Calculated properties

We ran r2SCAN meta-GGA on Ba3Si6O12N2 in P-3 and found that its mean atomic volume is 13.8 Å^3/atom.
We ran r2SCAN meta-GGA on KVO2(OH)2 in P21 and found that its mean atomic volume is 13.6 Å^3/atom.
We ran r2SCAN meta-GGA on Zr30In4BCBi18 in Pmc21 and found that its mean atomic volume is 22.6 Å^3/atom.
When Pb12Li4SiO16 in I-43m is calculated with r2SCAN meta-GGA, the mean atomic volume is 16.5 Å^3/atom.
We ran r²SCAN+rVV10 on Ta49As6Se17 in Pm and found that its mean atomic volume is 18.4 Å^3/atom.
When ZrZn2ON2 in P63mc is calculated with r2SCAN meta-GGA, the mean atomic volume is 13.0 Å^3/atom.
When Al6Ir in Cmcm is calculated with DFT (PBEsol), the mean atomic volume is 15.6 Å^3/atom.
We ran r²SCAN+U on Fe2GeO4 in Fd-3m and found that its mean atomic volume is 10.7 Å^3/atom. As measured, Fe2GeO4 (Fd-3m) has a volume of 10.63 Å³/atom (diffraction).